Compound  Symmetry  Case  observed  Functional  Remark  Result
TaWMo2  Fm-3m  (110) surface, 4.5 Å film  -  PBE  -  electronic DOS in a window of about ±0.2 eV centered on the Fermi energy 0.886 states/eV per atom
3R-TaSe2  -  2D sheet, 2-layer-thick film  -  PBE+D3(BJ)  -  cleavage energy 0.59 J m⁻²
Co3Ni2Si10  C2/m  -  -  LDA  -  electronic DOS in a window of about ±0.4 eV centered on the Fermi energy 0.226 states/eV per atom
GaAlPAs  R3m  In substituting for Al, 1 in 7  -  PBEsol  -  energy of substitution 0.76 eV
HfZrTi2Ge4Si4  C2  -  -  PBE  -  electronic DOS in a window of about ±0.4 eV centered on the Fermi energy 0.356 states/eV per atom; alloy formation enthalpy from the C2 parent compounds HfTiGe2Si2 and ZrTiGe2Si2 -0.012 meV per atom
1T-PtS2  -  2D sheet, 2-layer-thick film  -  rev-vdW-DF2  -  ionization potential (IP) 5.84 eV
TaMo4(0001) slab  R-3m  18.2 Å thin film  -  EAM (force field)  -  E_surf 2.65 J m⁻²
CrBr2Cl  -  2D sheet  -  HSE06  -  maximum local spin moment 2.805 Bohr magnetons
Ni2CuSn  Ama2  -  -  PBE  -  electronic DOS in a window of about ±0.2 eV centered on the Fermi energy 0.590 states/eV per atom
FeB-type ZrSi(100) slab  -  6.9 Å thin film  -  PBEsol  -  electronic DOS in a window of about ±0.2 eV centered on the Fermi energy 0.560 states/eV per atom
RbLiO  P6_3/mmc  point defect Hg_Li, 1 of 8 replaced  -  PBEsol  -  energy of substitution 3.23 eV
ordered Si0.5Ge2.5N4  Pm  point defect V_N^{0} (site 3 of 8), 28-atom host supercell  -  PBEsol  doubtful  cell spin magnetic moment 0.165 Bohr magnetons; maximum local spin moment 0.028 Bohr magnetons
ordered SnS1.5Se0.5  C2/m  2D sheet, 1 layer thick  -  HSE06@PBE  -  calculated Eg 1.87 eV
TiMoS3Se  P3m1  point defect Se_S^{0} (site 1 of 6), 36-atom supercell, referenced to the pure elements  -  PBE  doubtful: it includes the strain energy of another functional's geometry  defect formation enthalpy ΔHf 0.46 eV
YSc2InN4  I-4m2  point defect V_Sc^{0} (site 1 of 2), -0.75% biaxial strain in the (001) plane, 40-atom supercell  -  PBEsol  doubtful: the moment doesn't fit the electron count, so bands are partly filled on this k-mesh  calculated largest eigenvalue gap in the neighborhood of the Fermi level 1.103 eV; calculated energy separation between the highest filled and lowest empty states 0.000 eV
wurtzite CdS  P6_3mc  point defect Sb_S, 1 of 18 replaced  -  PBEsol  -  lattice constant a 4.139 Å; unit-cell edge length c 6.809 Å; doped-site bond distance d_avg, averaged over the 4 nearest neighbours 2.728 Å; lattice volume change on a per-atom basis 1.775 %
Ti2VN3  I4/mmm  -  -  PET-OMat-S (machine-learned potential)  -  GH 152.1 GPa; isotropic Young's modulus in the Voigt–Reuss–Hill (VRH) scheme 381.8 GPa; c11 486.8 GPa; c12 206.8 GPa; c13 120.2 GPa; c33 479.2 GPa
W2MoS8O  Cmmm  -  -  PBE  -  volume per atom 26.8 Å3/atom
NaLiSiH6(110) slab  F-43m  5.0 Å thin film  -  PBE  -  calculated Eg 2.20 eV
HfWC(11-20) slab  P3m1  4.7 Å thin film  -  PBE  -  E_vac − EF 3.51 eV
MnB2  P6/mmm  -  saturation moment per atom 0.19 μB (per Mn atom, corrected for Mn3B4 impurity)  LDA  not the ground state  net magnetic moment μ 0.58 μ_B/atom
BaNa2S2  P-3m1  (11-20) surface, 9.1 Å film  -  PBE  -  ionization potential (IP) 4.34 eV
In3Al2PAs4  R3m  -  -  PBEsol  doubtful: it includes the strain energy of another functional's geometry  formation energy per atom -0.28 eV per atom
Y2Hf2Zr3Ti  Fmm2  -  -  PBE  -  crystallographic density Dx 7.331 g/cm^3; average nearest-neighbour interatomic distance 3.118 Å; lattice constant a 6.543 Å; cell length b 10.29 Å; unit-cell edge length c 11.53 Å; average distance between Zr and its 12 nearest neighbours 3.258 Å
LiGe2N3  Cmc21  -  a = 9.552, b = 5.523, c = 5.039 Å (powder, time-of-flight neutron diffraction, on the paper's own axes)  r2SCAN  -  lattice constant a 9.541 Å; cell length b 5.514 Å; unit-cell edge length c 5.046 Å
Al2O3(11-20) slab  R-3  9.7 Å thin film  Al2O3 (phase not stated): mean surface energy 0.905 J/m² (face)  PBE  -  E_surf 1.63 J m⁻²
Al2Ga2CO4  Cc  -  -  MACE-MPA-0 (machine-learned potential)  -  formation energy per atom -1.92 eV per atom
Pb3SSe2  Immm  (001) surface, 6.5 Å film  -  r2SCAN  -  E_vac − EF 4.56 eV
Cs2SnGeBr3Cl3  Pmmm  -  -  PBE+D3  -  effective mass of electrons 0.13 m_0
YAgMg  P-62m  -  volume 23.37 Å³/atom (diffraction)  PBEsol  -  volume per atom 22.6 Å3/atom
Ti2N2ClBr  Pmm2  sheet, 2 layers  -  PBE+D3(BJ)  doubtful  ionization potential (IP) 5.74 eV
ScTaInC  P-6m2  -  -  r2SCAN  -  electronic DOS in a window of about ±0.4 eV centered on the Fermi energy 0.320 states/eV per atom